crystal & space group & case & theory & remark & result & experimental value \\
\hline
tetragonal niobium monophosphide & I4$_1$md & - & PBE & - & Voigt–Reuss–Hill shear modulus 109.2 GPa; Young's modulus (Voigt–Reuss–Hill average) 274.5 GPa; C$_{11}$ 326.4 GPa; C$_{12}$ 151.0 GPa; C$_{13}$ 123.0 GPa; C$_{33}$ 263.4 GPa & C11 350 GPa (tetragonal non-centrosymmetric, single crystal, 77 K, ultrasound pulse-echo), C33 280 GPa (tetragonal, 1.8 K, ultrasound pulse-echo with density) \\
tetragonal Co$_6$TaTi & P4/mmm & - & SevenNet-l3i5 (machine-learned potential) & - & Voigt–Reuss–Hill shear modulus 61.90 GPa; Young's modulus (Voigt–Reuss–Hill average) 167.2 GPa; C$_{11}$ 240.2 GPa; C$_{12}$ 162.8 GPa; C$_{13}$ 161.4 GPa; C$_{33}$ 232.7 GPa & - \\
cubic elemental antimony & Pm$\bar{3}$m & P = 1 GPa & PET-OMAD-S (machine-learned potential) & - & Voigt–Reuss–Hill shear modulus 30.77 GPa; Young's modulus (Voigt–Reuss–Hill average) 79.69 GPa; C$_{11}$ 153.1 GPa; C$_{12}$ 20.56 GPa; C$_{44}$ 17.35 GPa; Voigt-Reuss-Hill Poisson ratio ν$_{VRH}$ 0.295 & Sb (R-3m) at ambient pressure: shear modulus 19.8 GPa, Young's modulus 77.9 GPa (298 K), Poisson's ratio 0.33 (293 K) \\
trigonal ZrSSe & P3m1 & - & LDA & - & Voigt–Reuss–Hill shear modulus 27.73 GPa; Young's modulus (Voigt–Reuss–Hill average) 67.43 GPa; C$_{11}$ 129.7 GPa; C$_{12}$ 26.89 GPa; C$_{13}$ 9.22 GPa & - \\
WMoTe4 & P-6m2 & - & rev-vdW-DF2 & - & Voigt–Reuss–Hill shear modulus 32.06 GPa; Young's modulus (Voigt–Reuss–Hill average) 76.00 GPa; C$_{11}$ 129.6 GPa; C$_{12}$ 28.65 GPa; C$_{13}$ 11.86 GPa & - \\
NaCl-type baria & - & - & r²SCAN & - & Voigt–Reuss–Hill shear modulus 38.95 GPa; Young's modulus (Voigt–Reuss–Hill average) 99.64 GPa; C$_{11}$ 135.9 GPa; C$_{12}$ 44.80 GPa; C$_{44}$ 35.08 GPa & shear modulus 36.7 GPa (rock salt, 280 K, adiabatic, Hill average of single-crystal constants, ultrasonic pulse), C11 122 GPa (cubic, single crystal, 298 K), C12 50.03 GPa (rock salt, 298 K), C44 34.4 GPa (cubic, single crystal, 298 K) \\
tetragonal MgPbO$_2$ & P4/nmm & - & MACE-MPA-0 (machine-learned potential) & doubtful: it relaxed to a cell whose proportions differ from the given one's by over 8% & Voigt–Reuss–Hill shear modulus 15.78 GPa; Young's modulus (Voigt–Reuss–Hill average) 38.71 GPa; C$_{11}$ 151.3 GPa; C$_{12}$ -0.62 GPa; C$_{13}$ -2.17 GPa; C$_{33}$ 16.49 GPa & - \\
orthorhombic GaB$_3$Sb$_4$ & Amm2 & - & PBEsol & - & Voigt–Reuss–Hill shear modulus 57.67 GPa; Young's modulus (Voigt–Reuss–Hill average) 141.2 GPa; Voigt-Reuss-Hill Poisson ratio ν$_{VRH}$ 0.224; H$_V$ (empirical estimate) 8.709 GPa; speed of sound (longitudinal, polycrystalline) 5.201 km s⁻¹; transverse acoustic velocity v$_T$ in polycrystalline form 3.101 km s⁻¹ & - \\
cubic Ga$_2$CrMn & Fm$\bar{3}$m & - & MACE-MPA-0 (machine-learned potential) & - & Voigt–Reuss–Hill shear modulus 24.47 GPa; Young's modulus (Voigt–Reuss–Hill average) 67.42 GPa; C$_{11}$ 96.85 GPa; C$_{12}$ 89.39 GPa; C$_{44}$ 64.78 GPa; Voigt-Reuss-Hill Poisson ratio ν$_{VRH}$ 0.378 & - \\
tetragonal PdPt$_3$Fe$_{12}$ & I4/mmm & - & MACE-MPA-0 (machine-learned potential) & - & Voigt–Reuss–Hill shear modulus 44.25 GPa; Young's modulus (Voigt–Reuss–Hill average) 121.5 GPa; C$_{11}$ 254.7 GPa; C$_{12}$ 75.03 GPa; C$_{13}$ 149.6 GPa; C$_{33}$ 183.4 GPa & - \\
2H-carborundum & P6$_3$mc & input structure: wurtzite (B4) & PBE & - & Voigt–Reuss–Hill shear modulus 184.7 GPa; Young's modulus (Voigt–Reuss–Hill average) 430.1 GPa; C$_{11}$ 493.6 GPa; C$_{12}$ 101.4 GPa; C$_{13}$ 50.14 GPa & SiC (phase not stated): shear modulus 168 GPa (298 K), Young's modulus 420 GPa (297 K, CVD) \\
monoclinic NbTaP$_2$ & C2 & - & PET-OMat-S (machine-learned potential) & - & Voigt–Reuss–Hill shear modulus 111.2 GPa; Young's modulus (Voigt–Reuss–Hill average) 280.9 GPa & - \\
rhombohedral VScAs$_2$ & R$\bar{3}$m & - & PET-OMat-S (machine-learned potential) & - & Voigt–Reuss–Hill shear modulus 43.78 GPa; Young's modulus (Voigt–Reuss–Hill average) 113.2 GPa; C$_{11}$ 141.7 GPa; C$_{12}$ 55.65 GPa; C$_{13}$ 72.45 GPa; C$_{33}$ 137.8 GPa & - \\
orthorhombic Hf$_2$SrBaO$_6$ & Cmmm & - & MACE-MPA-0 (machine-learned potential) & - & Voigt–Reuss–Hill shear modulus 94.03 GPa; Young's modulus (Voigt–Reuss–Hill average) 234.3 GPa; Voigt-Reuss-Hill Poisson ratio ν$_{VRH}$ 0.246; speed of sound (longitudinal, polycrystalline) 5.994 km s⁻¹; transverse acoustic velocity v$_T$ in polycrystalline form 3.479 km s⁻¹; θ$_D$ from the mean sound velocity 471.4 K & - \\
hexagonal boron nitride & P$\bar{6}$m2 & - & r2SCAN+rVV10 & - & Voigt–Reuss–Hill shear modulus 101.4 GPa; Young's modulus (Voigt–Reuss–Hill average) 247.0 GPa; C$_{11}$ 931.2 GPa; C$_{12}$ 205.6 GPa; C$_{13}$ -0.96 GPa & BN (hexagonal, P63/mmc): Young's modulus 33.9 GPa (ceramic, 297 K, hot-pressed, 97% BN, perpendicular to molding pressure); BN (zincblende, F-43m): shear modulus 399 GPa (single crystal, Brillouin scattering) \\
Cu2O & Pn-3m & - & r²SCAN & - & Voigt–Reuss–Hill shear modulus 7.34 GPa; Young's modulus (Voigt–Reuss–Hill average) 21.61 GPa; C$_{11}$ 139.0 GPa; C$_{12}$ 121.4 GPa; C$_{44}$ 6.48 GPa & shear modulus 10.35 GPa (Cu2O type, Hill average from single-crystal elastic constants, ultrasonic pulse), Young's modulus 30.12 GPa (cuprite, 293 K), C11 121 GPa, C12 105 GPa, C44 10.9 GPa (4 K, ultrasonic pulse echo) \\
cubic PtCo & Pm$\bar{3}$m & - & EAM (force field) & doubtful: the cell is unstable against strain in DFT & Voigt–Reuss–Hill shear modulus 40.97 GPa; Young's modulus (Voigt–Reuss–Hill average) 116.1 GPa; Voigt-Reuss-Hill Poisson ratio ν$_{VRH}$ 0.417 & PtCo (phase not stated): Young's modulus 196.13 GPa (tempered after quenching, partly ordered) \\
trigonal PtSeS & P$\bar{3}$m1 & - & vdW-DF-C09 & - & Voigt–Reuss–Hill shear modulus 39.48 GPa; Young's modulus (Voigt–Reuss–Hill average) 97.30 GPa; C$_{11}$ 199.2 GPa; C$_{12}$ 66.57 GPa; C$_{13}$ 41.41 GPa; C$_{33}$ 39.33 GPa & - \\
orthorhombic GaIn$_3$NAs$_3$ & Pmm2 & - & PBEsol & - & Voigt–Reuss–Hill shear modulus 30.57 GPa; Young's modulus (Voigt–Reuss–Hill average) 80.24 GPa; Voigt-Reuss-Hill Poisson ratio ν$_{VRH}$ 0.312; H$_V$ (empirical estimate) 4.616 GPa; speed of sound (longitudinal, polycrystalline) 4.374 km s⁻¹; transverse acoustic velocity v$_T$ in polycrystalline form 2.285 km s⁻¹ & - \\
monoclinic Hf$_2$GeSi$_3$ & C2 & - & SevenNet-0 (machine-learned potential) & - & Voigt–Reuss–Hill shear modulus 50.04 GPa; Young's modulus (Voigt–Reuss–Hill average) 133.2 GPa & - \\
monoclinic MnHgSSe & Cm & - & PET-OMat-S (machine-learned potential) & doubtful & Voigt–Reuss–Hill shear modulus 12.70 GPa; Young's modulus (Voigt–Reuss–Hill average) 35.03 GPa; Voigt-Reuss-Hill Poisson ratio ν$_{VRH}$ 0.379; speed of sound (longitudinal, polycrystalline) 3.364 km s⁻¹; transverse acoustic velocity v$_T$ in polycrystalline form 1.483 km s⁻¹; θ$_D$ from the mean sound velocity 167.5 K & - \\
tetragonal Al$_4$P$_3$As & P$\bar{4}$m2 & - & SevenNet-l3i5 (machine-learned potential) & - & Voigt–Reuss–Hill shear modulus 39.09 GPa; Young's modulus (Voigt–Reuss–Hill average) 101.3 GPa; C$_{11}$ 144.8 GPa; C$_{12}$ 36.80 GPa; C$_{13}$ 66.43 GPa; C$_{33}$ 116.9 GPa & - \\
PbSi3Ge4 & P3m1 & - & PET-MAD-S 1.6 (machine-learned potential) & - & Voigt–Reuss–Hill shear modulus 34.53 GPa; Young's modulus (Voigt–Reuss–Hill average) 87.67 GPa; C$_{11}$ 111.5 GPa; C$_{12}$ 39.62 GPa; C$_{13}$ 35.03 GPa; C$_{33}$ 129.1 GPa & - \\
InGaAl2O6 & R3 & - & PBE & - & Voigt–Reuss–Hill shear modulus 93.70 GPa; Young's modulus (Voigt–Reuss–Hill average) 242.2 GPa; C$_{11}$ 357.7 GPa; C$_{12}$ 156.1 GPa; C$_{13}$ 104.7 GPa & - \\
hexagonal InGaBi$_2$O$_6$ & P$\bar{6}$m2 & - & SevenNet-0+D3(BJ) (machine-learned potential) & - & Voigt–Reuss–Hill shear modulus 37.14 GPa; Young's modulus (Voigt–Reuss–Hill average) 102.5 GPa; C$_{11}$ 173.4 GPa; C$_{12}$ 126.6 GPa; C$_{13}$ 122.7 GPa; C$_{33}$ 197.5 GPa & - \\
CsCl-type iron monosilicide & - & - & WC & - & Voigt–Reuss–Hill shear modulus 123.4 GPa; Young's modulus (Voigt–Reuss–Hill average) 318.2 GPa; structural energy difference relative to the P213 form 10.08 meV/atom; Voigt-Reuss-Hill Poisson ratio ν$_{VRH}$ 0.289; speed of sound (longitudinal, polycrystalline) 7.845 km s⁻¹; transverse acoustic velocity v$_T$ in polycrystalline form 4.274 km s⁻¹ & FeSi (P213): shear modulus 116.5 GPa (ultrasonic interferometry with synchrotron X-rays), Young's modulus 312 GPa (polycrystal, 273 K, flexural resonance) \\
trigonal BAlP$_2$ & P3m1 & - & PET-OMat-S (machine-learned potential) & - & Voigt–Reuss–Hill shear modulus 74.74 GPa; Young's modulus (Voigt–Reuss–Hill average) 179.9 GPa; C$_{11}$ 179.7 GPa; C$_{12}$ 48.06 GPa; C$_{13}$ 41.10 GPa; C$_{33}$ 314.8 GPa & - \\
tetragonal NiIr$_2$Fe & P4/mmm & - & PET-OMat-S (machine-learned potential) & not the ground state & Voigt–Reuss–Hill shear modulus 124.3 GPa; Young's modulus (Voigt–Reuss–Hill average) 317.1 GPa; C$_{11}$ 379.0 GPa; C$_{12}$ 159.5 GPa; C$_{13}$ 186.4 GPa; C$_{33}$ 299.9 GPa & - \\
tetragonal MgSnS$_2$ & I4mm & - & MACE-MPA-0+D3(BJ) (machine-learned potential) & - & Voigt–Reuss–Hill shear modulus 21.30 GPa; Young's modulus (Voigt–Reuss–Hill average) 57.09 GPa; Voigt-Reuss-Hill Poisson ratio ν$_{VRH}$ 0.340 & - \\
cubic SnCuNi$_2$ & Pm$\bar{3}$m & - & PET-OMat-S (machine-learned potential) & - & Voigt–Reuss–Hill shear modulus 24.50 GPa; Young's modulus (Voigt–Reuss–Hill average) 69.51 GPa; highest Gamma-point phonon wavenumber of the calculated cell 236.2 cm^-1; relative energy E$_{rel}$ (reference: Fm$\bar{3}$m ordering) 103.7 meV/atom; Voigt-Reuss-Hill Poisson ratio ν$_{VRH}$ 0.418 & - \\
NbMoC & P4/nmm & - & MACE-MPA-0 (machine-learned potential) & - & Voigt–Reuss–Hill shear modulus 130.3 GPa; Young's modulus (Voigt–Reuss–Hill average) 338.6 GPa; C$_{11}$ 471.7 GPa; C$_{12}$ 203.0 GPa; C$_{13}$ 193.5 GPa; C$_{33}$ 411.4 GPa & - \\
tetragonal Cd$_2$Ru$_2$LaB & P4/mmm & - & PET-MAD-S 1.6 (machine-learned potential) & - & Voigt–Reuss–Hill shear modulus 55.18 GPa; Young's modulus (Voigt–Reuss–Hill average) 144.8 GPa; C$_{11}$ 240.7 GPa; C$_{12}$ 71.46 GPa; C$_{13}$ 88.80 GPa; C$_{33}$ 179.1 GPa & - \\